Ba2SrSn3O9 [P-3m1]
functional: r²SCAN
remark: doubtful: it includes the strain energy of another functional's geometry
enthalpy of formation: -2.50 eV per atom

Li2FeCoO4 [C2/m, #12]
functional: GGA-PBEsol
V/N: 8.4 Å³/atom

ZrSi7C8 [Pm, #6]
functional: TPSS
electron effective mass m*: 0.44 m_0

cobalt [Fm-3m, #225]
functional: GGA-PBEsol
remark: doubtful
c11: 331.0 GPa
experimental value: C11 225 GPa (298 K)